Simulation summary

Ta$_{5}$V (#123) | MS-PBEl | mean atomic volume 17.0 Å^3/atom
LaTi$_{2}$Si$_{2}$C (#123), on the lattice of LaV2Si2C | HSE06 hybrid DFT | calculated band gap 0.00 eV
Al4S4BrClI2 (P1) | r2SCAN+D3(BJ) | ΔH$_{f}$ -1.30 eV per atom
Al$_{2}$S$_{2}$Se (#12) | DFT-LDA | mean atomic volume 20.3 Å^3/atom
BaPtAlIn (Cm) | DFT (PBEsol) (remark: doubtful) | density of electronic states g(E) within roughly 0.4 eV on either side of the Fermi level 0.606 states/eV per atom
BaP2B2O7 (R-3m) | DFT (PBEsol) (remark: without LO-TO splitting) | highest optical phonon frequency at Γ 1336 cm^-1
WPd3 (I4/mmm), at 5 GPa | WC | density of electronic states g(E) within roughly 0.2 eV on either side of the Fermi level 0.647 states/eV per atom | average Fermi velocity 3.966 10⁵ m/s
TaPd$_{2}$ (#63) | SOGGA | density of electronic states g(E) within roughly 0.4 eV on either side of the Fermi level 0.591 states/eV per atom | isotropic shear modulus μ (Hill approximation) 63.89 GPa | E$_{Hill}$ 175.5 GPa | highest zone-center phonon frequency of the computed cell 219.6 cm^-1 | Poisson's ratio ν$_{H}$ in the Hill approximation 0.374 | isotropic aggregate V$_{P}$ 4.723 km/s
Ba2In2O5 (Ima2) | r2SCAN meta-GGA | calculated lowest direct band-gap energy E$_{dir}$ 1.403 eV; vs measured: optical gap = 2.94 eV (at an unstated temperature, by diffuse reflectance spectroscopy, on a polycrystal)
BaAl$_{2}$Si$_{2}$ (#164) | DFT (PBEsol) | ΔH$_{f}$ -0.29 eV per atom
HfZr$_{2}$S$_{2}$Se$_{2}$Te$_{2}$ (#8) | PET-OMat-S (machine-learned potential) (remark: doubtful: it includes the strain energy of another functional's geometry) | excess enthalpy over a mechanical mixture of C2/m Hf$_{3}$S$_{2}$Se$_{2}$Te$_{2}$ and C2/m Zr$_{3}$S$_{2}$Se$_{2}$Te$_{2}$ -4.667 meV per atom
Mg$_{2}$Pd$_{2}$Al (#12) | OFR2 | mean atomic volume 17.1 Å^3/atom
Ba$_{2}$AlTaO$_{6}$ (#225) | WC | calculated lowest direct band-gap energy E$_{dir}$ 3.588 eV
cubic Laves phase TiCo$_{2}$ | HISS+SOC | density of electronic states g(E) within roughly 0.2 eV on either side of the Fermi level 0.777 states/eV per atom
hexagonal ZrO (#189), +1.6% uniaxial strain along [1-100], other dimensions held | r2SCAN meta-GGA | mean NN distance 2.191 Å | shortest O nearest-neighbour distance 2.147 Å | longest O bond length in the first coordination shell 2.280 Å
RbBaSb (#129) | r2SCAN meta-GGA | ΔH$_{f}$ -0.96 eV per atom
Al$_{3}$N$_{2}$P (#156) | r2SCAN-L | ΔH$_{f}$ -1.00 eV per atom
SiGe (P-4m2) | DFT (PBEsol) | mean atomic volume 21.3 Å^3/atom
antiperovskite Sr3SnO (Pm-3m) | r2SCAN meta-GGA (remark: doubtful: the gap is so narrow that the bands may be crossed or inverted) | calculated band gap 0.05 eV
Cs$_{3}$NaMoWO$_{8}$ (#156), -0.5% biaxial strain in the (0001) plane | vdW-DF3-opt1 | mean atomic volume 19.5 Å^3/atom
SrSe2 (C2/c) | HSE06 hybrid DFT | calculated band gap 1.49 eV
SrCaZnAs$_{2}$ (#36), -0.8% biaxial strain in the (100) plane | HSE06 hybrid DFT | cell parameter a 4.303 Å | cell parameter along the b axis 16.53 Å | lattice parameter c 7.031 Å | theoretical density 4.553 g/cm3 | mean NN distance 2.748 Å | shortest As nearest-neighbour distance 2.545 Å
ordered Sn$_{0.875}$Si$_{0.125}$ (#160), +1.5% biaxial strain in the (11-20) plane | MS-PBEl | density of electronic states g(E) within roughly 0.2 eV on either side of the Fermi level 0.068 states/eV per atom
MgGeZn2S4 (Pmm2) | MACE-MPA-0 (machine-learned potential) | Debye temperature derived from elastic moduli 235.7 K